{"formula": "Ni17Rh2O20", "sg": "P-1", "xc": "r2SCAN+U", "average volume per atom [Å³/atom]": 9.4}
{"formula": "Ag2ZnGeTe4", "sg": "I-4", "xc": "HSE06+D3", "average volume per atom [Å³/atom]": 29.1}
{"formula": "lead sulphide", "sg": "P21/c", "measured": "PbS (Fm-3m): volume = 26.15 Å³/atom (diffraction)", "xc": "r2SCAN+rVV10", "average volume per atom [Å³/atom]": 26.6}
{"formula": "Na2PtCuAl4Ge2", "sg": "P4mm", "xc": "r²SCAN", "average volume per atom [Å³/atom]": 18.3}
{"formula": "TaNi12In2Te2", "sg": "I4mm", "xc": "r²SCAN", "average volume per atom [Å³/atom]": 13.7}
{"formula": "TaNb6PdSe", "sg": "P4/nmm", "xc": "rev-vdW-DF2", "average volume per atom [Å³/atom]": 17.9}
{"formula": "CsSiCl2F3", "sg": "R3", "xc": "r2SCAN+rVV10", "average volume per atom [Å³/atom]": 23.5}
{"formula": "Ir2B", "sg": "P63/mmc", "xc": "r²SCAN", "average volume per atom [Å³/atom]": 11.8}
{"formula": "HfZnGa2", "sg": "I4/mmm", "xc": "r²SCAN", "average volume per atom [Å³/atom]": 16.5}
{"formula": "Ta3Mo3S2", "sg": "Amm2", "xc": "r2SCAN+rVV10", "average volume per atom [Å³/atom]": 16.8}
{"formula": "Hf2Nb3Al2Si2", "sg": "Pnma", "xc": "r²SCAN", "average volume per atom [Å³/atom]": 17.2}
{"formula": "Zn3Be6SeS8", "sg": "Imm2", "xc": "r2SCAN+rVV10", "average volume per atom [Å³/atom]": 16.2}
{"formula": "Tl4Hf5O12", "sg": "P-3", "xc": "r2SCAN+rVV10", "average volume per atom [Å³/atom]": 15.7}
{"formula": "ThZrO4", "sg": "P2/c", "xc": "r2SCAN0", "average volume per atom [Å³/atom]": 13.4}
{"formula": "Ba2SrLa2Cu2Ti3O15", "sg": "Pma2", "xc": "r2SCAN+U", "average volume per atom [Å³/atom]": 12.3}
{"formula": "K2Ba3Ag18", "sg": "R-3m", "xc": "r2SCAN+rVV10", "average volume per atom [Å³/atom]": 23.8}
{"formula": "La17GdO24ICl5", "sg": "P1", "xc": "r²SCAN", "average volume per atom [Å³/atom]": 20.3}
{"formula": "Na15SrO(CN2)7(OH)", "sg": "Cm", "xc": "r2SCAN+rVV10", "average volume per atom [Å³/atom]": 12.7}
{"formula": "Ba3Sr4Ge13", "sg": "P21/m", "xc": "r²SCAN", "average volume per atom [Å³/atom]": 26.9}
{"formula": "Cu16B15PSe16S16", "sg": "P1", "xc": "r2SCANh", "average volume per atom [Å³/atom]": 15.7}
{"formula": "Ba10La2Cu3O6N6", "sg": "C2/m", "xc": "r²SCAN", "average volume per atom [Å³/atom]": 20.6}
{"formula": "Zn4Se3S", "sg": "P-43m", "xc": "HSE", "average volume per atom [Å³/atom]": 22.3}
{"formula": "YMnSi", "sg": "P4/nmm", "xc": "SCAN", "average volume per atom [Å³/atom]": 19.1}
{"formula": "CuNiF6", "sg": "P-1", "xc": "HSE", "average volume per atom [Å³/atom]": 11.2}